ordered ZnSe0.25Te0.75 (space group Pmm2, #25) | GGA-PBEsol | atomic volume: 26.5 Å³ per atom
LiF (space group Fm-3m) | rSCAN | atomic volume: 7.8 Å³ per atom; vs experimental value: volume 8.17 Å³/atom (diffraction)